DFT results

crystal	space group	system	experiment	method	remark	result
ScZnInO₄	R3m, #160	+1.5% isotropic strain within the (11-20) plane	-	DFT (PBEsol)	-	cell volume per atom 12.8 Å^3/atom
Li₃GaO₃	R32, #155	-	-	DFT (PBEsol)	-	hole eff. mass (directional harmonic avg.) 2.116 m_e
rock salt sodium fluoride	-	-	band gap = 11.0 eV	PBEsol0	-	computed minimum direct band gap 9.320 eV
Sr₂BiTaO₆	R-3, #148	+2% isotropic strain within the (0001) plane	-	optB88-vdW	-	cell volume per atom 15.4 Å^3/atom
Hf₆FeGa₂	P-62m, #189	-	-	DFT (PBEsol)	-	computed band gap Eg 0.00 eV
TiNbGe₂	Amm2, #38	-	-	DFT (PBEsol)	without LO-TO splitting	highest phonon wavenumber at q = 0 (without LO–TO splitting) 315 1/cm
LiAuSn2	P-3m1	-0.5% uniaxial strain along [0001]	-	CHGNet 0.3.0 (machine-learned potential)	-	cell volume per atom 23.7 Å^3/atom
WC-type vanadium(III) nitride	-	uniaxially strained by +1% along [1-100]	unstrained VN (Fm-3m): volume = 8.79 Å³/atom (diffraction)	SevenNet-l3i5 (machine-learned potential)	-	cell volume per atom 8.7 Å^3/atom
InGa₅P₃As₃	Cm, #8	-0.75% isotropic strain within the (001) plane	-	PET-OMat-S (machine-learned potential)	-	cell volume per atom 23.0 Å^3/atom
NiPtAg6Cu8	Pm	+2.4% biaxial strain in the (010) plane	-	DFT (PBEsol)	-	cell volume per atom 14.0 Å^3/atom
FeAlN2O8	C2	-	-	SCAN	-	hole eff. mass (directional harmonic avg.) 2.673 m_e; largest local magnetic moment (spin contribution) 4.051 μB
GaAl₂As₃	P3m1, #156	uniaxial ε_[1-100] = +1.6%, ε⊥ = 0	-	DFT-LDA	-	computed band gap Eg 0.95 eV
Zn3InAlO6	R3m	-	-	DFT (PBEsol)	-	cell volume per atom 11.5 Å^3/atom
InScO₃	R3c, #161	-	-	PBE0	-	computed minimum direct band gap 5.151 eV
carborundum (SiC)	Imm2, #44	-	SiC (R3m): volume = 10.33 Å³/atom (diffraction)	GFN1-xTB (tight binding)	-	cell volume per atom 12.1 Å^3/atom
thortveitite-type indium pyrosilicate	-	-	highest zone-centre phonon = 1175 cm⁻¹ (infrared spectroscopy)	PET-OMat-S+D3(BJ) (machine-learned potential)	without LO-TO splitting	highest phonon wavenumber at q = 0 (without LO–TO splitting) 1129 1/cm